DFT results

At the GGA-PBEsol level, a neutral Cl-site vacancy in Sr2CoO2Cl2 [I4/mmm] (cell size N_atoms = 35) shows a N(E) within ~0.4 eV of EF of 0.409 states/eV per atom, a degree of spin polarisation around EF of -77.05 %, a net μ_spin per cell of 10.21 μB and a maximum site-projected spin moment of 1.930 μB. At the GGA-PBEsol level, ZrNbCN [P3m1] shows a N(E) within ~0.4 eV of EF of 0.289 states/eV per atom, a GH of 154.4 GPa, a VRH Young's modulus of 389.6 GPa, an elastic constant C11 of 487.5 GPa, an elastic constant C12 of 169.1 GPa and an elastic constant C13 of 147.3 GPa. According to HSE, IrCo6Ni5 [Cmmm] (remark: doubtful: the cells may be in different spin or electronic states, so their differences needn't come from the stated change) has a N(E) within ~0.4 eV of EF of 0.403 states/eV per atom, a degree of spin polarisation around EF of -44.92 % and a maximum site-projected spin moment of 2.166 μB. At the HSE level, Ti3NTe [Cmcm] shows a N(E) within ~0.4 eV of EF of 0.543 states/eV per atom. According to GGA-PBEsol, a neutral Nb-site vacancy (site 1 of 3) in Nb5Ir4Zn [P4/mmm] (cell size N_atoms = 40) has a N(E) within ~0.4 eV of EF of 0.746 states/eV per atom. At the GGA-PBEsol level, a neutral Zr-on-Zn antisite in HfZrMoZn [P4mm] (32-atom cell) shows a N(E) within ~0.4 eV of EF of 0.844 states/eV per atom. At the r2SCAN+SOC level, a neutral Ir-site vacancy in LaIr2GeSi [I4mm] (cell size N_atoms = 25) shows a N(E) within ~0.4 eV of EF of 0.393 states/eV per atom. According to r²SCAN, an As-on-Sb substitution in Hf3Ti7Ga3Sb3 [P-62m] (1 of 6 replaced) has a N(E) within ~0.4 eV of EF of 0.672 states/eV per atom. According to r²SCAN, a Pd-on-Ir substitution in Y5Ir2 [P-1] (1 of 8 replaced) has a N(E) within ~0.4 eV of EF of 0.975 states/eV per atom. At the rev-vdW-DF2 level, Rh7In3 [P-1] shows a N(E) within ~0.4 eV of EF of 1.114 states/eV per atom. According to HISS, Ca2Zn2Bi3 [P-1] has a N(E) within ~0.4 eV of EF of 0.041 states/eV per atom. At the MS0 level, a Ti-on-Nb substitution in ordered Ta0.5Nb0.5W [F-43m] (1 of 8 replaced) shows a N(E) within ~0.4 eV of EF of 0.738 states/eV per atom. At the r²SCAN level, a S-on-Cl substitution (next to 1 Cu) in Cs2PdCuCl6 [I4/mmm] (1 of 24 replaced) shows a N(E) within ~0.4 eV of EF of 0.344 states/eV per atom. At the GGA-PBEsol level, a Cd-on-Ir substitution in IrAl3 [P6_3/mmc] (with 25% cadmium) (remark: doubtful: the cells may differ in a second way, such as a distortion that only some of them made, so their differences needn't come from the stated change) shows a N(E) within ~0.4 eV of EF of 0.286 states/eV per atom. At the GGA-PBEsol level, a Pb-on-W substitution in ε-W2C (1 of 18 replaced) shows a N(E) within ~0.4 eV of EF of 0.509 states/eV per atom. According to optB88-vdW, a P-on-C substitution (next to 5 Hf and 1 Zr) in ordered Hf1.5Zr0.5CN [P4mm] (1 of 8 replaced) has a N(E) within ~0.4 eV of EF of 0.234 states/eV per atom. According to GGA-PBEsol, ErPd2Si2 [I4/mmm] has a N(E) within ~0.4 eV of EF of 1.416 states/eV per atom, a degree of spin polarisation around EF of -62.71 % and a maximum site-projected spin moment of 2.559 μB. Experiment gives it an ordered moment of 8.2 μB (for Er, 166Er Mössbauer hyperfine field). At the r²SCAN level, HfZr2Au [P4/mmm] shows a N(E) within ~0.4 eV of EF of 0.814 states/eV per atom. At the HSE level, substitutional Ni (12-fold site) in A15 W (1 of 32 replaced) shows a N(E) within ~0.4 eV of EF of 0.340 states/eV per atom. According to GGA-PBEsol, a Nb-on-Hf substitution in ordered Hf0.5Ti0.5Te2 [Imma] (1 of 4 replaced) has a N(E) within ~0.4 eV of EF of 0.500 states/eV per atom. According to LDA, Ni substituting for Si in Ti10Ge3Si3 [P-62m] (1 in 6) has a N(E) within ~0.4 eV of EF of 0.823 states/eV per atom. According to r²SCAN, a neutral Pd-site vacancy in BaCa3Pd [Pm-3m] (cell size N_atoms = 40) has a N(E) within ~0.4 eV of EF of 0.879 states/eV per atom. According to MS1, kotulskite (PdTe) [P6_3/mmc] has a N(E) within ~0.4 eV of EF of 0.497 states/eV per atom. At the GGA-PBEsol level, CuGe2P3 [Imm2] shows a N(E) within ~0.4 eV of EF of 0.116 states/eV per atom. According to GGA-PBEsol, Al substituting for Zn in Y2CuZnAs2O2 [P-4m2] (1 in 4) has a N(E) within ~0.4 eV of EF of 0.185 states/eV per atom. According to r²SCAN, an Al-on-B substitution in MnB2 [P6/mmm] (1 of 16 replaced) (remark: doubtful) has a N(E) within ~0.4 eV of EF of 0.160 states/eV per atom, a net μ_spin per cell of 0.001 μB and a maximum site-projected spin moment of 3.021 μB. According to HISS, a P-on-C substitution in rock-salt ThC [Fm-3m] (1 of 16 replaced) has a N(E) within ~0.4 eV of EF of 0.161 states/eV per atom. At the r²SCAN level, a neutral Ti-on-Cu antisite in Ti2Rh3Cu [P-3m1] (36-atom cell) shows a N(E) within ~0.4 eV of EF of 0.663 states/eV per atom. According to GGA-PBEsol, N substituting for O in CaRh3O4 [Pm-3n] (1 in 16) has a N(E) within ~0.4 eV of EF of 0.821 states/eV per atom. At the r²SCAN level, a neutral Cu-on-Ni antisite defect (site 2 of 2) in Ni2CuAl3 [P2_1/m] (cell size N_atoms = 24) shows a N(E) within ~0.4 eV of EF of 0.261 states/eV per atom. At the r²SCAN level, Pd5PtSn8 [P2/m] shows a N(E) within ~0.4 eV of EF of 0.332 states/eV per atom. At the r2SCAN+rVV10 level, Ni6ZnGa8 [R-3] shows a N(E) within ~0.4 eV of EF of 0.316 states/eV per atom.